First-principles data

FeRhCoSi [F-43m], -2% uniaxial strain along [001] / PBEsol+DMFT / largest paramagnetic-state d-shell local moment at long times 2.678 Bohr magnetons / largest instantaneous d-electron local moment 2.843 Bohr magnetons
rhombohedral Al2Se3 [R-3m] / HSE06+D3 / V/N 21.5 Å3/atom; vs experiment: Al2Se3 (Cc): volume 24.63 Å³/atom (diffraction)
orthorhombic WVSiGe [Pmm2], lattice parameters set to WTiSiGe values / PBEsol / ρ(300 K) 25.5 uOhm cm
tetragonal WMoN [P4/nmm] / r2SCAN / ρ 13.62 g/cm3 / mean nearest-neighbour (NN) spacing 2.148 Å / lattice parameter a 3.032 Å / unit-cell parameter c 7.794 Å / mean distance d_avg of the 5 nearest atoms from the W site 2.184 Å
tetragonal LuMgNO [P4/mmm], biaxially strained by +1% in the (110) plane / PBEsol (remark: doubtful) / static dielectric constant 47.3
B4PAsSb2 [R3m], +1% uniaxial strain along [11-20], other dimensions held / PBEsol / calculated lowest direct band-gap energy E_dir 1.137 eV
InAl3PAs3 [Pmm2] / r2SCAN / static dielectric constant 11.0
monoclinic Mg2HfIn [C2/m] / r2SCAN / DOS within ~0.4 eV of EF 0.403 states/eV per atom
SrPd2Ga3 [P6/mmm] / PBEsol (remark: doubtful) / Drude plasma energy ħω_p along the c axis 5.475 eV
trigonal SrYAu2Zn2 [P-3m1] / r2SCAN / calculated energy gap 0.00 eV
cubic MnCo2In [Fm-3m] / RPA@PBEsol (remark: doubtful: it includes the strain energy of another functional's geometry) / E_f 0.02 eV per atom
tetragonal MnZnTe2 [P-4m2] / LDA+U / max. Γ phonon freq. (computed cell) 224.8 1/cm / maximum site-projected spin moment 4.455 Bohr magnetons
HfO2 [P42/nmc], at 7.5 GPa / HSE06 / calculated lowest direct band-gap energy E_dir 6.488 eV; vs experiment: HfO2 (phase not stated) at ambient pressure: smallest direct gap 5.9 eV
orthorhombic Y3GaSe2 [Immm], biaxially strained by +1% in the (001) plane / PBEsol / lowest zone-centre optic mode frequency (negative when imaginary) 86.96 1/cm
chalcopyrite ZnSiSb2, +1% biaxial strain parallel to (100), zero out-of-plane strain / PBEsol / lowest zone-centre optic mode frequency (negative when imaginary) 54.72 1/cm
rhombohedral ordered Hg0.2Zn0.8S0.8Te0.2 [R3m] / HSE06 / electron effective mass m* 0.16 m_0
tetragonal CaIrPtSi2 [I-4m2] / MACE-MPA-0 (machine-learned potential) / lowest zone-centre optic mode frequency (negative when imaginary) 86.29 1/cm
KAlSiO4 [I-4], +1.2% biaxial strain in the (110) plane / HISS / calculated lowest direct band-gap energy E_dir 7.280 eV
InGa3As4 [I-42m], at 1.5 GPa / HSE06 / calculated lowest direct band-gap energy E_dir 1.101 eV; vs experiment: In0.25Ga0.75As (alloy, F-43m): band gap 1.18 eV (film, strained on GaAs, optical measurement)
GaAl5PAs5 [P3m1] / HSE06 / E_f -0.61 eV per atom
rhombohedral TaSiC2 [R3m] / HSE06 / calculated energy gap 0.00 eV
rhombohedral Be2Cd3STe4 [R3m] / PBEsol / calculated lowest direct band-gap energy E_dir 0.559 eV
cubic Li6PO5Cl [F-43m] / PBEsol (remark: without LO-TO splitting) / highest Γ-point phonon frequency 1018 1/cm
rhombohedral NaGaO2 [R-3m], biaxially strained by +1% in the (0001) plane / HSE06 / calculated lowest direct band-gap energy E_dir 5.107 eV / E_strain 2.400 meV per atom / average in-plane stress (tensile positive) 3.692 GPa